Computed values

compound & symmetry & case & theory & remark & result & observed \\
\hline
CsRbFe4As4 & C2/m & spins ferromagnetic & PBEsol & - & calculated E_g 0.0 eV & - \\
GeSi2O6 & C222 & +2.4% biaxial strain in the (100) plane & PBEsol & doubtful & hole eff. mass (directional harmonic avg.) 2.675 m₀ & - \\
tetragonal CCu2N2 & No. 139 & (100) biaxial strain, ε = -1.5% & r²SCAN & without LO-TO splitting & top zone-centre optical mode 2010 cm-1 & - \\
trigonal Ba2OTe & No. 156 & - & PBE & - & average electron effective mass 0.35 m₀ & - \\
tetragonal Ni3Cu4 intermetallic & No. 139 & at 16 GPa & r²SCAN & - & net magnetic moment μ 0.1 Bohr magnetons per atom & - \\
MoO2 & - & sheet, +2% biaxial strain in its plane & RPBE & - & elastic strain energy 16.41 meV per atom; average in-plane stress (tensile positive) 5.574 N/m & - \\
tetragonal scandium silver titanium oxide ScAgTi2O6 & No. 121 & - & PBEsol & - & hole eff. mass (directional harmonic avg.) 1.744 m₀ & - \\
Co3NiSi8 & Cmmm & +1% biaxial strain in the (001) plane & PET-MAD-S 1.6 (machine-learned potential) & - & volume per atom 13 A^3/atom & - \\
trigonal BInN2 & No. 156 & - & PBE & doubtful & low-frequency dielectric constant 43 & - \\
rhombohedral MgSSeSn & No. 160 & - & HSE06 & - & calculated min. direct gap 1.148 eV & - \\
hexagonal Fe6Ge3LuSi3 & No. 187 & +2.4% [0001] uniaxial strain & vdW-DF-C09 & - & DOS within ~0.4 eV of E_F 0.786 states/eV per atom; spin polarization near the Fermi level -40.68 %; largest on-site spin moment 1.337 Bohr magnetons & - \\
α-Zr & P63/mmc & -3.6% biaxial strain in the (0001) plane & PBEsol & - & relative change in the (0001) interplanar spacing 3.633 % & - \\
tetragonal GeLi2O6W & No. 83 & - & PET-MAD-S 1.6 (machine-learned potential) & - & elastic stiffness constant C44 89.54 GPa & - \\
hexagonal tungsten trioxide & No. 191 & -1% [11-20] uniaxial strain & MACE-MPA-0 (machine-learned potential) & - & elastic strain energy 1.525 meV per atom; longitudinal stress in uniaxial tension (+) or compression (−) -3.112 GPa & - \\
trigonal Al3AsPSb & No. 156 & - & PBEsol & - & calculated min. direct gap 0.629 eV & - \\
rhombohedral ordered Ge0.9Si0.1 & No. 160 & - & Tersoff (force field) & - & polycrystalline shear modulus in the Voigt-Reuss-Hill approximation 57.81 GPa; E_Hill 139.0 GPa; Poisson's ratio ν_H in the Hill approximation 0.202; empirical-model Hv 8.729 GPa; aggregate compressional wave velocity V_P 5.529 km s⁻¹; speed of sound (shear waves, polycrystal) 3.378 km s⁻¹ & - \\
monoclinic barium iron oxide Ba2Fe3O5 & No. 10 & - & r²SCAN & - & net magnetic moment μ 0.0 Bohr magnetons per atom & - \\
MoSSe & - & freestanding sheet & PBEsol & doubtful & electron affinity 3.8 eV & - \\
Hf2ZrTiO8 & Pm & +3% biaxial strain in the (001) plane & PBEsol & - & a-axis length 5.876 Å; b-axis length 3.497 Å; c-axis length 7.076 Å; D_calc 7.633 g/cm^3; average distance from each atom to its closest neighbor 2.007 Å; shortest Hf nearest-neighbour distance 2.035 Å & - \\
monoclinic BiLaO6ScTi & No. 6 & at 4 GPa & RPBE & doubtful & DOS within ~0.2 eV of E_F 0.044 states/eV per atom & - \\
tetragonal Fe2CoPd5 intermetallic & No. 123 & (100) biaxial strain, ε = -0.75% & PET-OMat-S (machine-learned potential) & - & elastic strain energy 1.506 meV per atom; average in-plane stress (tensile positive) -2.286 GPa & - \\
MnZnFe4O8 & F-43m & - & PBE+U & - & formation energy per atom -1.8 eV per atom & - \\
tetragonal niobium phosphide & No. 109 & - & PET-OMat-S (machine-learned potential) & - & polycrystalline shear modulus in the Voigt-Reuss-Hill approximation 107.1 GPa; E_Hill 268.1 GPa; elastic stiffness constant C11 312.4 GPa; elastic stiffness constant C12 150.9 GPa; elastic stiffness constant C13 116.3 GPa; elastic stiffness constant C33 249.5 GPa & C11 350 GPa (tetragonal non-centrosymmetric, single crystal, 77 K, ultrasound pulse-echo), C33 280 GPa (tetragonal, 1.8 K, ultrasound pulse-echo with density) \\
rhombohedral GeO6PbZn2 & No. 146 & - & HSE06 & doubtful: the step to a band edge, which was taken from another method's bands, may not hold here & calculated min. direct gap 1.835 eV & - \\
marcasite-type FeP2 & Pnnm & - & r²SCAN & - & calculated E_g 0.7 eV & band gap 0.37 eV \\
tetragonal barium yttrium copper oxide Ba2YCu3O8 & No. 123 & at 8 GPa & r²SCAN & - & a-axis length 3.835 Å; c-axis length 11.15 Å; D_calc 6.906 g/cm^3; average distance from each atom to its closest neighbor 2.074 Å; shortest Y nearest-neighbour distance 2.361 Å; longest Y bond length in the first coordination shell 2.361 Å & - \\
TiTaC2 & P2/m & -1.5% uniaxial strain along [001] & r²SCAN & - & DOS within ~0.4 eV of E_F 0.271 states/eV per atom; elastic strain energy 3.820 meV per atom; longitudinal stress in uniaxial tension (+) or compression (−) -7.618 GPa & - \\
rutile TiO2 & P42/mnm & +1% uniaxial strain along [100] & GFN1-xTB (tight binding) & - & elastic strain energy 0.392 meV per atom; longitudinal stress in uniaxial tension (+) or compression (−) 1.361 GPa & - \\
Fe2PtNi & Cmmm & - & r²SCAN & - & DOS within ~0.2 eV of E_F 0.580 states/eV per atom; spin polarization near the Fermi level -51.83 %; largest on-site spin moment 3.021 Bohr magnetons & - \\
orthorhombic BrMoPZr & No. 25 & - & PET-OMAD-S (machine-learned potential) & - & formation energy per atom -0.6 eV per atom & - \\
SnSiO4 & I41md & - & MACE-MPA-0+D3(BJ) (machine-learned potential) & without LO-TO splitting & top zone-centre optical mode 866 cm-1 & - \\
rhombohedral ordered Al1.5Ga0.5O3 & No. 146 & at 4 GPa & PBEsol & - & a-axis length 4.808 Å; c-axis length 13.04 Å; D_calc 4.707 g/cm^3; average distance from each atom to its closest neighbor 1.863 Å; shortest O nearest-neighbour distance 1.857 Å; longest O bond length in the first coordination shell 2.084 Å & - \\